First-principles data

NaSb (P63/mmc) (started as wurtzite) was studied in PBEsol+D3(BJ) (remark: doubtful: it includes the strain energy of another functional's geometry), where its E_f equals 0.46 eV/atom. Experimentally, NaSb (P21/c) has a formation enthalpy of -66.2 kJ/mol (at 298 K). ZnGa2GeO6 (No. 87) was studied in MACE-MPA-0 (machine-learned potential), where its E_f equals -1.33 eV/atom.